Calculated properties

Crystal	Space group	Case	Method	Remark	Result	experimental value
ordered Sn₁.₅Ge₀.₅C	P3m1	-	PET-OMAD-S (machine-learned potential)	-	volume 19.4 Å³ per atom	-
ThCr2Si2-type BaNi₂As₂(100) surface	-	slab thickness = 4.2 Å	GGA-PBEsol	-	work function 4.31 eV	-
HInO₂(100) surface	Pmn2₁	slab thickness = 8.2 Å	GGA-PBEsol	-	distance between the film's outermost nuclei 6.828 Å; shortest distance between two atoms 1.067 Å	-
GeSc2Se2Te2	R3m	P substituting for Se (3-fold site), 1 in 8	r²SCAN	doubtful: it includes the strain energy of another functional's geometry	substitution energy 1.70 eV	-
ordered Cd₀.₅Zn₀.₅S	P3m1	substitutional Hg on the Cd site (Hg_Cd) (site 2 of 2), 1 out of 8	GGA-PBEsol	-	theoretical widest gap near the Fermi level 0.948 eV; theoretical gap between filled and empty levels 0.948 eV	-
Si4GeSn3	Cm	Bi substituting for Ge, 1 in 4	r²SCAN	-	density of states within about 0.4 eV of the Fermi level 0.123 states/eV per atom	-
ordered RuGe₀.₅Si₀.₅(100) surface	P2₁	slab thickness = 14.3 Å	r²SCAN	-	work function 4.60 eV	-
Sb4S3SeTe2	-	neutral Te-on-Sb antisite (site 1 of 4) in a sheet, 20-atom cell	GGA-PBE	doubtful	work function 4.40 eV	-
AgSn₂(111) surface	Fm-3m	slab thickness = 15.7 Å	GGA-PBE	-	surface energy 0.44 J/m²	-
MnV₃Al₂B₄	Cm	-	r²SCAN	-	volume 9.8 Å³ per atom	-
r-TiAl₂(001) surface	-	slab thickness = 18.2 Å	vdW-DF-cx	-	work function 4.03 eV	-
Mg₂LaTaO₆	R-3	substitutional Sr on the La site (Sr_La), 1 out of 4	MACE-MPA-0 (machine-learned potential)	-	substitution energy 1.72 eV	-
NaBiSeTe(11-20) surface	R3m	slab thickness = 6.5 Å	HSE	-	electron affinity 3.89 eV	-
Ti₄S₂Se₃Te₃	P3m1	substitutional Sb on the Te site (Sb_Te) (site 3 of 3), 1 out of 9	PBE+D3(BJ)	-	lattice constant a 3.446 Å; lattice constant c 25.76 Å; mean distance from the doped site to its 3 nearest neighbours 2.979 Å; change in volume per atom -1.039 %	-
Nb2CO	R-3m	neutral C vacancy, 28-atom cell	GGA-PBEsol	-	density of states within about 0.4 eV of the Fermi level 0.287 states/eV per atom	-
spinel ZnGa₂O₄	-	neutral native O interstitial (Oᵢ), 28-atom cell, chemical potentials of the pure elements	GGA-PBE	-	defect formation energy 2.45 eV	-
MnBi₂Te₄	R-3m	-	PET-OMat-S+D3(BJ) (machine-learned potential)	-	energy of formation -0.21 eV per atom	-
TiNbGeSi₃	C2	-	GGA-PBE	-	density of states within about 0.2 eV of the Fermi level 0.259 states/eV per atom	-
orthorhombic NiGe(010) surface	Pnma	slab thickness = 3.4 Å	DFT-LDA	-	work function 4.75 eV	-
ordered NbAs₁.₅P₀.₅	Cm	-	optB86b-vdW	doubtful: it includes the strain energy of another functional's geometry	energy of formation -0.58 eV per atom	-
delafossite CuInO2	R-3m	(10-10) surface, 4.8 Å film	PBE+D3	-	work function 5.32 eV	-
2H-PbI₂	-	-	r2SCAN+D3(BJ)	-	volume 42.9 Å³ per atom	volume 41.79 Å³/atom (diffraction)
TiRuO₄(100) surface	Cmmm	slab thickness = 9.7 Å	GGA-PBEsol	-	net moment 0.10 μB per atom	-
W2Mo3S3Se7	Cm	neutral S-on-Mo antisite (next to 6 Se), 30-atom cell, from the pure elements	PET-OMat-S+D3(BJ) (machine-learned potential)	-	defect formation energy 4.38 eV	-
Li₄Cd₂SnGeS₈	Pm	-	GGA-PBEsol	-	mean electron mass 0.26 electron masses	-
ReSTe	I-4m2	-	GGA-PBE	-	lattice constant a 7.200 Å; lattice constant c 10.18 Å	-
TaWS₂Se₂	Pm	two-dimensional (2D) nanosheet, 1 ML	PBE+D3(BJ)	-	energy of formation -0.76 eV per atom	-
Ga₂PBi(11-20) surface	R3m	slab thickness = 6.3 Å	AM05	doubtful: it includes the strain energy of another functional's geometry	surface energy 0.42 J/m²	-
Ir₃Pt	Cmmm	-	GGA-PBE	-	lattice constant a 5.498 Å; lattice constant b 7.784 Å; lattice constant c 2.762 Å	-
PbGeSSe	Pmn21	(100) surface, 8.0 Å film	DFT-LDA	-	electron affinity 4.04 eV	-
FeCoNi2B2	Fmm2	(110) surface, 7.2 Å film	GGA-PBEsol	-	mean distance to the nearest neighbour 2.018 Å; distance between the film's outermost nuclei 6.303 Å; shortest distance between two atoms 1.943 Å	-
Si5C2Ge3	Cm	As substituting for Ge (site 2 of 3), 1 in 9	PET-MAD-S 1.6 (machine-learned potential)	-	substitution energy -0.14 eV	-